Within DFT (PBEsol), NiCdF6 (R-3) ([0001] axis strained uniaxially by +2%) is found to have a calculated direct gap Eg,dir of 1.337 eV. cubic germanium telluride (Fm-3m) (pressure: 2 GPa) was studied in HSE06 hybrid DFT, where its calculated direct gap Eg,dir equals 0.358 eV. Within B3PW91, Ga4Al4Se7S (P3m1) is found to have a calculated direct gap Eg,dir of 2.366 eV. PbH3Br (Cmc2_1) (pressure: 2.5 GPa) was studied in HSE06+D3, where its calculated direct gap Eg,dir equals 4.104 eV. Cs2Ba2STe2 (C2/m) (on the lattice of Cs2Pb2STe2) was studied in CAM-B3LYP, where its calculated direct gap Eg,dir equals 5.702 eV. B5P2Bi2Sb (R3m) (-1.2% (11-20) biaxial strain) was studied in HISS+SOC, where its calculated direct gap Eg,dir equals 1.060 eV. oxygen difluoride (Pnma) (pressure: 6 GPa) was studied in HSE06+D3(BJ), where its calculated direct gap Eg,dir equals 5.068 eV. AlGa2N3 (Cmc2_1) ([001] axis strained uniaxially by -1.5%) was studied in HSE06@PBE, where its calculated direct gap Eg,dir equals 4.031 eV. Experimentally, AlGa2N3 (alloy, P63mc) has a band gap of 4.09 eV (film, photoluminescence peak). BaPbSn2O6 (Pmm2) ((010) biaxial strain, ε∥ = -4.5%, ε⊥ = 0) was studied in DFT (PBEsol), where its calculated direct gap Eg,dir equals 2.845 eV. Within HSE12s, B2SbAs (Cm) ([100] axis strained uniaxially by +3%) is found to have a calculated direct gap Eg,dir of 1.051 eV and a hole effective mass mh* harmonically averaged over directions of 0.276 mₑ. Within HSE06 hybrid DFT, AgCd2GaS4 (Pmn2_1) is found to have a calculated direct gap Eg,dir of 2.248 eV. In experiments on AgCd2GaS4 (Pmn21), the band gap is 2.28 eV (single crystal, 297 K, optical absorption edge). ScHI2 (R3m) (under +1.5% shear between [1-100] and [0001]) was studied in M11-L, where its calculated direct gap Eg,dir equals 2.576 eV. C12Br8N4S2 (C2/m) (keeping the C12Cl8N4S2 lattice) was studied in HISS+SOC (remark: doubtful: the gap is so narrow that the bands may be crossed or inverted), where its calculated direct gap Eg,dir equals 0.055 eV. Within r²SCAN0, C4O6 (P21/c) is found to have a calculated direct gap Eg,dir of 5.843 eV. Na2LiGaF6 (Fm-3m) was studied in HSE06 hybrid DFT, where its calculated direct gap Eg,dir equals 8.266 eV. β-cristobalite silica (I-42d) ((100) biaxial strain, ε∥ = +2.4%, ε⊥ = 0) was studied in GLLB-SC, where its calculated direct gap Eg,dir equals 10.06 eV. When unstrained SiO2 (P42/mnm) is measured, the optical gap is 8.75 eV (single crystal, 290 K, optical absorption threshold). Lu2NbVO8 (C2) (pressure: 4.5 GPa) was studied in CAM-B3LYP, where its calculated direct gap Eg,dir equals 7.287 eV and its median optical transition energy equals 12.57 eV. mercurous sulfate (P2/c) was studied in HSEsol, where its calculated direct gap Eg,dir equals 3.929 eV. Within HSE06 hybrid DFT, In3Al2B3P8 (P222) (+1% (010) biaxial strain) is found to have a calculated direct gap Eg,dir of 1.356 eV. Ba2CdB2O6 (R-3m) (keeping the Ba2MgB2O6 lattice) was studied in HSE06 hybrid DFT, where its calculated direct gap Eg,dir equals 5.592 eV. Within DFT (PBEsol), Ca2CdPBi (Cmc2_1) (remark: doubtful: the gap is so narrow that the bands may be crossed or inverted) is found to have a calculated direct gap Eg,dir of 0.145 eV. Within HSE06 hybrid DFT, Ga2Si2O7 (C2/m) (-1.2% uniaxial strain along [001]) is found to have a calculated direct gap Eg,dir of 5.689 eV. Within DFT-LDA, AgNa2VSe4 (I-42m) is found to have a calculated direct gap Eg,dir of 0.389 eV. SrCaS2O8 (R-3) was studied in HSE12, where its calculated direct gap Eg,dir equals 8.611 eV. Within DFT (PBEsol), Al2PAs (R-3m) is found to have a calculated direct gap Eg,dir of 0.560 eV. CaN6 (Fddd) (-2.4% (100) biaxial strain) was studied in vdW-DF-cx, where its calculated direct gap Eg,dir equals 3.421 eV. Within GW (G0W0@HSE06), In2HfSiO7 (Cm) ([001] axis strained uniaxially by +0.8%) is found to have a calculated direct gap Eg,dir of 5.228 eV. InYAl2N4 (P3m1) (-1.5% (0001) biaxial strain) was studied in DFT (PBEsol), where its calculated direct gap Eg,dir equals 1.284 eV. Na3BrI2 (Imm2) was studied in HSE06 hybrid DFT, where its calculated direct gap Eg,dir equals 4.814 eV. Within rVV10, CaCdC2O6 (R-3) is found to have a calculated direct gap Eg,dir of 4.043 eV. Na2LaBiSe4 (P2/m) was studied in DFT (PBEsol), where its calculated direct gap Eg,dir equals 1.775 eV. Within HSE06+D3, thiourea (CH4N2S) (Pnma) (pressure: 2 GPa) is found to have a calculated direct gap Eg,dir of 4.438 eV.